Computed values

| Crystal | Symmetry | System | Functional | Result | experiment |
|---|---|---|---|---|---|
| Sc₃TlC | Pm-3m, cubic | - | r²SCAN | E_form -0.76 eV atom⁻¹ | - |
| AcAsO | Cmcm, orthorhombic | - | r²SCAN | E_form -2.52 eV atom⁻¹ | - |
| Lu₅Ni₂Sn | I4/mcm, tetragonal | ISPIN = 1 | r²SCAN | elastic shear modulus 23.6 GPa; E 63.8 GPa | - |
| CaAs₂O₆ | P-31m, trigonal | - | an optimally tuned hybrid with spin-orbit coupling | calculated band gap 6.82 eV | - |
| Mn₂GaGe | P2₁, monoclinic | (102) facet | r²SCAN | electron work function 4.20 eV | - |
| Cd2Zn2Te3S | C2 | - | HSE06 | calculated smallest direct band-gap energy Eg,dir 1.81 eV | - |
| Cd₄ZnSe₅ | R3m, rhombohedral | - | TASK | calculated TASK band gap indirectness (E_dir − Eg) 0.00 eV | - |
| Mg₂SnGeP₄ | I-4, tetragonal | temperature: 300, mass of: Mg, mass: 300.0 | Boltzmann equation in r2SCAN, with Mg's mass set to 300 | share of κ_lat due to interband phonon tunnelling at 300 K (r2SCAN, Boltzmann equation, mass substitution on one element) 0.28 %; four-phonon contribution to the total scattering rate of heat-carrying phonons at 300 K with one element's mass modified (BTE, r2SCAN) 8.2 %; mean free path above which phonons carry half of the heat at 300 K (Boltzmann transport equation, r²SCAN, altered mass for one element) 494.0 nm; r2SCAN phonon thermal conductivity in the a direction at 300 K from Boltzmann transport theory with one element's mass artificially altered 11.65 W/m-K; phonon thermal conductivity along the b axis at T = 300 K from r²SCAN Boltzmann transport calculations with the mass of one atomic species modified 11.65 W/m-K; κL along c at 300 K (r2SCAN BTE, mass of one atomic species changed) 10.77 W/m-K | - |
| La5Ru2 | C2/c | - | r²SCAN | ρ(300 K) 278.8 micro-ohm cm | - |
| MnCo₅Ga₂ | P4/mmm, tetragonal | - | r²SCAN | compression modulus 188 GPa | - |
| Pd5SnAs | P4/mmm | - | r²SCAN | magnetic moment 0.00 μ_B/atom | - |
| Sc5Rh2In4 | Pbam | - | r²SCAN | magnetic moment 0.00 μ_B/atom | - |
| Ca₂FeO₃Cl | P4/nmm, tetragonal | element: Fe | r2SCAN+U+V (U and V by linear response) | band gap calculated with r²SCAN+U+V 4.29 eV | optical gap 2.19 eV (from a direct-gap Tauc fit, at an unstated temperature, by optical absorption) |
| jeppeite (potassium hexatitanate) | - | - | r2SCANh | E_form -3.23 eV atom⁻¹ | - |
| Li5Sn | P6/mmm | - | r2SCAN with the coupling to phonons | electronic specific heat coefficient γ calculated with r2SCAN 9.27 mJ/(mol K²) | - |
| Gd2S3-type scandia | Pnma, orthorhombic | - | r²SCAN | compression modulus 182 GPa | Sc2O3 (Ia-3): bulk modulus 189 GPa (powder, equation of state) |